DFT results

GdZrAu2Ga2 (P-6m2) / DFT (r2SCAN) / maximum on-site magnetic moment: 7.20 Bohr magnetons / magnetisation μ_0M: 0.76 T / magnitude of the spin polarisation of the Fermi-level density of states: 45 % / FM stabilisation energy against the most favourable competing order: 10 meV per magnetic atom
KFeF3 (I4/mcm) / a study of an altermagnet's splitting in HSE06 (with r²SCAN's k-mesh correction) (remark: from a coarse k-mesh) / average altermagnetic spin splitting (HSE06): 0.012 eV
TlYZr2S6 (P63/mcm) / hybrid DFT (HSE06) / computed energy band gap: 1.9 eV
NaMnSb (Pnma) / r²SCAN+rVV10 / maximum on-site magnetic moment: 4.20 Bohr magnetons / magnetisation μ_0M: 0.00 T / FM stabilisation energy against the most favourable competing order: -242 meV per magnetic atom; vs experimental value: NaMnSb (P4/nmm): ordered moment = 4.08 μB (powder, for Mn, 24 K, neutron diffraction)
NbSiN3 (P3m1) / r²SCAN+rVV10 / net magnetization: 0.0 μ_B/atom
Sc2Se2S (C2/m) / hybrid DFT (HSE06) / net magnetization: 0.0 μ_B/atom
AgNiF3 (C2/m) / r²SCAN+U / computed direct gap E_g^dir: 1.82 eV
O3-NaScO2 / hybrid DFT (HSE06) / computed direct gap E_g^dir: 6.58 eV / theoretical density: 3.55 g/cm3 / energy relative to competing phases: -186 meV atom⁻¹
NiTe6O13 (R-3) / r²SCAN+U / computed direct gap E_g^dir: 3.47 eV
BaRh2Ge2 (I4/mmm) / DFT (PBE) / net magnetization: 0.0 μ_B/atom
MnWCl5 (C2221) / r²SCAN+U+rVV10 / computed direct gap E_g^dir: 3.42 eV
NaLi2AlH6 (R-3) / DFT (r2SCAN) / theoretical density: 1.27 g/cm3 / energy relative to competing phases: 16 meV atom⁻¹ / cohesive energy E_c: 2.49 eV atom⁻¹